Computed values

1. tetragonal Zr2AgCuSi4 [P-4m2], -0.5% strain applied along the [110] axis: PBEsol atomic volume 15.8 Å³/atom
2. In [I-43d]: r2SCAN atomic volume 26.5 Å³/atom [expt.: In (I4/mmm): volume = 25.49 Å³/atom (diffraction)]